rigid-ion Morse (force field) run on distrontium stannate (Cmce, #64), at a pressure of 2.5 GPa (remark: doubtful) finished: V/N = 14.7 Å^3/atom
PBEsol+DMFT run on AlIrCoTa (Pmmm, #47) finished: max. long-lived d moment (PM state) = 0.440 μB, maximum equal-time d-shell moment = 1.473 μB, QP mass enhancement = 1.434
SevenNet-0 (machine-learned potential) run on Pd2HfMg (Fm-3m, #225) finished: V/N = 17.4 Å^3/atom
PBEsol run on ordered SrBr0.75Cl1.25 (Pm, #6), strained +1.8% in shear between [100] and [010] finished: frequency of the lowest Γ-point optical mode (negative values denote imaginary frequencies) = 29.14 cm⁻¹, relative permittivity εr (electronic contribution, averaged over directions) = 3.000, orientationally averaged refractive index in the long-wavelength limit = 1.732
optB88-vdW run on AlPSiS (P3m1, #156) finished: frequency of the lowest Γ-point optical mode (negative values denote imaginary frequencies) = 96.89 cm⁻¹
PBEsol run on Hg3PbS2Te2 (Amm2, #38) finished: hole effective mass (harmonic mean over directions) = 0.447 m₀, polycrystalline shear modulus in the Voigt-Reuss-Hill approximation = 13.18 GPa, aggregate Young's modulus Y (VRH) = 35.89 GPa, polycrystalline Poisson's ratio ν (Hill average) = 0.361, isotropic aggregate VP = 2.791 km/s
vdW-DF3-opt1 run on SnGe2Si3N8 (R-3m) finished: formation energy per atom = -0.61 eV/atom
LDA run on hafnium germanate (Cmmm, #65) finished: bulk modulus K = 242 GPa [expt.: HfGeO4 (I41/a): bulk modulus = 242 GPa]
PBEsol run on Nb3TaSbN3 (Cm, #8) finished: frequency of the lowest Γ-point optical mode (negative values denote imaginary frequencies) = 83.84 cm⁻¹
HSE06 run on Ir2ZrCa (P4/mmm, #123), -3% (001) biaxial strain finished: V/N = 18.0 Å^3/atom
PBEsol run on aluminium monotelluride (Fm-3m, #225), ε_[001] = +0.75%, uniaxial finished: N(E) within ~0.2 eV of EF = 0.439 states/eV per atom, mean magnitude of the group velocity on the Fermi surface = 9.952 10⁵ m/s, E_strain = 0.347 meV atom⁻¹, uniaxial stress (+ tensile, − compressive) = 0.712 GPa
SevenNet-l3i5 (machine-learned potential) run on SnMn2YSi (Cmcm, #63) finished: bulk modulus K = 96 GPa
MACE-MPA-0 (machine-learned potential) run on MoB2 (Pmmn) (remark: without LO-TO splitting) finished: highest Γ-point phonon frequency = 687 cm⁻¹
r²SCAN run on β-cristobalite SiO2 (I-42d) (remark: without LO-TO splitting) finished: highest Γ-point phonon frequency = 1138 cm⁻¹ [expt.: SiO2 (rutile (stishovite), P42/mnm): highest zone-centre phonon = 967 cm⁻¹ (Raman scattering)]
PBEsol run on In2AlGaS6 (P1), on the lattice of In2AlGaSe6 finished: static dielectric constant κ = 10.3
LDA run on InPt3 (P6_3/mmc, #194) finished: V/N = 15.8 Å^3/atom [expt.: InPt3 (Pm-3m): volume = 15.86 Å³/atom (diffraction)]
r²SCAN run on Ga2AgCuBr8 (C2, #5), at a pressure of 3 GPa finished: frequency of the lowest Γ-point optical mode (negative values denote imaginary frequencies) = 30.78 cm⁻¹, relative permittivity εr (electronic contribution, averaged over directions) = 3.965, orientationally averaged refractive index in the long-wavelength limit = 1.991
BLYP run on TaMo7 (P4/mmm) finished: N(E) within ~0.2 eV of EF = 0.579 states/eV per atom
r²SCAN+rVV10 run on Ru6ZrSi4 (P-6m2, #187) finished: N(E) within ~0.4 eV of EF = 0.783 states/eV per atom
HSE06 run on orthorhombic nickel monogermanide, ε_[001] = -2%, uniaxial (remark: without LO-TO splitting) finished: highest Γ-point phonon frequency = 279 cm⁻¹
SevenNet-0 (machine-learned potential) run on La2Co4SbAs3 (Amm2) finished: aggregate shear-wave velocity VS = 1.572 km/s, elastic-constant Debye temperature TD = 200.8 K
r²SCAN run on moissanite-6H (carborundum), at a pressure of 5 GPa finished: frequency of the lowest Γ-point optical mode (negative values denote imaginary frequencies) = 147.8 cm⁻¹, Tr(κL)/3 at 300 K = 406.6 W/mK, lattice thermal conductivity perpendicular to the c axis at 300 K = 460.1 W/mK, κL along the c axis at 300 K = 299.6 W/mK, mean phonon thermal conductivity κph at 300 K, excluding phonon-isotope scattering = 465.1 W/mK [expt.: SiC (6H, P63mc): thermal conductivity = 4.9 W/(cm K), or 490 W/(m K) (293 K, doping 1e17 cm-3); SiC (6H, P63mc) at ambient pressure: thermal conductivity = 4.9 W/(cm K) (in the basal plane, 298 K), thermal conductivity = 273 W/(m K) (single crystal, along c, 300 K, semi-insulating)]
HSE06 run on TiKO3 (C2/m, #12) finished: mass density = 3.643 g/cm³, average nearest-neighbor distance = 1.907 Å, a = 10.13 Å, lattice parameter b = 4.053 Å, unit-cell edge length c = 6.796 Å, conventional unit cell angle β = 118.1 °
PBEsol run on InZrTi (I4mm, #107) finished: V/N = 20.1 Å^3/atom